formula  space group  system  functional  remark  result  experiment
hexagonal FeSe₂  P6₃/mmc, No. 194  -  PET-OMat-S (machine-learned potential)  doubtful: it includes the strain energy of another functional's geometry  energy of formation -0.2 eV per atom  FeSe2 (phase not stated): formation enthalpy = -108.7 kJ/mol, or -0.3755 eV/atom (298.15 K, derived from measured decomposition enthalpy at 857 K, decomposition calorimetry)
alpha-CuAlCl₄  -  under uniaxial strain of +1% in the [001] direction, other dimensions fixed  DFT-PBEsol  -  static permittivity 5  -
tetragonal GeGa₂Te₄  I-4m2, No. 119  -  DFT-PBE  -  density of states within about 0.2 eV of the Fermi level 0.570 states/eV per atom  -
hexagonal GaAlCO  P6₃mc, No. 186  keeping the InAlCO lattice  DFT-PBEsol  -  mean distance to the nearest neighbour 2.016 Å; mean distance from the Ga site to its 6 nearest neighbours 2.274 Å  -
MAX-phase Ti₂GaC  -  -  DFT (r2SCAN)  -  energy of formation -0.9 eV per atom  -
tetragonal LaCrO₂S  P4/mmm, No. 123  keeping the LaTiO₂S lattice  DFT-PBEsol  -  calculated band gap 0.0 eV  -
tetragonal Ge₃HfSn₂O₉  P4mm, No. 99  -  rVV10  -  mean electron mass 0.51 electron masses  -
In5PAs3Sb  Cm  -  LAK  -  hole mass (harmonic mean over directions) 0.095 m_e  -
GaSe  -  free-standing 2D crystal  rev-vdW-DF2  doubtful  hole mass (harmonic mean over directions) 3.032 m_e  -
cubic SrSnO₃  -  -  PET-OMAD-S (machine-learned potential)  -  longitudinal speed of sound in a polycrystal 6.599 km/s; transverse speed of sound in a polycrystal 3.811 km/s; elastic Debye temperature 530.7 K  -
SiO2  Cmcm  +0.5% biaxial strain in the (100) plane  DFT (r2SCAN)  -  mean electron mass 0.63 electron masses  SiO2 (amorphous): electron mass = 0.5 m_e (film, tunnelling effective mass, thermally grown thin oxide, Fowler-Nordheim tunnelling)
monoclinic Pt₂Ni₂GeSi₃  Pm, No. 6  -  PET-OMat-S (machine-learned potential)  -  bulk modulus 157 GPa  -
monoclinic Cd₄SiS₆  Cc, No. 9  +1.5% shear, axes [010] and [001]  DFT-PBEsol  -  mean electron mass 0.18 electron masses  -
Mn3Fe3Pb2  P-6m2  on the lattice of Mn3Fe3Sn2  DFT (r2SCAN)  -  density of states within about 0.2 eV of the Fermi level 0.685 states/eV per atom; spin polarisation near the Fermi level -29.53 %; largest spin moment on one atom 2.651 μB  -
orthorhombic Y₂AlSi₂  Immm, No. 71  biaxially strained by +1.5% in the (001) plane, cell otherwise fixed  DFT (r2SCAN)  -  mean distance to the nearest neighbour 2.714 Å; shortest distance from Si to its first shell of neighbours 2.426 Å; longest distance from Si to its first shell of neighbours 2.667 Å  -
monoclinic Sc₄Al₃N₇  Cm, No. 8  -  DFT-PBEsol  -  density 4.224 g/cm³; mean distance to the nearest neighbour 2.079 Å; lattice constant a 9.604 Å; lattice constant b 4.365 Å; lattice constant c 6.797 Å; β of the conventional cell 98.15 °  -
trigonal LiScS₂  P3m1, No. 156  biaxially strained by +1% in the (0001) plane  vdW-DF  -  calculated smallest direct gap 1.513 eV  -
Hf2TiCN2  Imm2  -  DFT-PBE  -  energy of formation -1.5 eV per atom  -
SiC  P63mc  -  HSE06@PBE  -  calculated band gap 2.9 eV  SiC (phase not stated): band gap = 2.3 eV (298 K, one of two polymorphs)
orthorhombic ZrPN₃  Amm2, No. 38  -  DFT-PBEsol  -  lowest optical phonon at the zone centre (negative if imaginary) 66.15 cm⁻¹  -
CdBe3SSe3  R3m  -  PET-OMAD-S+D3(BJ) (machine-learned potential)  -  energy of formation -0.7 eV per atom  -
tetragonal ZrGeO₄  P4/nbm, No. 125  -  rigid-ion Morse (force field)  without LO-TO splitting  top optical phonon 942 cm⁻¹  ZrGeO4 (I41/a): highest zone-centre phonon = 802 cm⁻¹ (powder, Raman spectroscopy)
Zr3Nb2O10  C2/m  -0.8% uniaxial strain along [100]  DFT-PBEsol  -  lattice constant a 11.69 Å; lattice constant b 3.570 Å; lattice constant c 8.691 Å; density 6.519 g/cm³; mean distance to the nearest neighbour 2.148 Å; shortest distance from O to its first shell of neighbours 2.119 Å  -
cubic RuSi₂  Fm-3m, No. 225  keeping the NiSi₂ lattice  MACE-MPA-0 (machine-learned potential)  -  elastic constant C11 186.6 GPa; elastic constant C12 269.0 GPa; elastic constant C44 0.43 GPa  -